DFT results

| formula | space group | theory | result | expt. |
|---|---|---|---|---|
| ScPt5Sb | P4/mmm, No. 123 | r2SCAN meta-GGA | ρλ along the worst axis 59.2 ×10⁻¹⁶ Ω m² | - |
| SrMnSi2O6 | C2/c, No. 15 | r2SCAN+U | nearest-neighbour Si–O distance 1.59 Å; nearest-neighbour Mn–O distance 2.16 Å; nearest-neighbour Sr–O distance 2.51 Å | - |
| Li5CuTe3 | C2/c, No. 15 | r2SCAN meta-GGA | ΔHf -0.97 eV atom⁻¹ | - |
| Co2FeGa | P4/mmm, No. 123 | r2SCAN meta-GGA | ΔHf -0.21 eV atom⁻¹ | Co2FeGa (Fm-3m): formation enthalpy = -103 kJ/mol (give or take 0.027, at 298 K, by direct synthesis calorimetry) |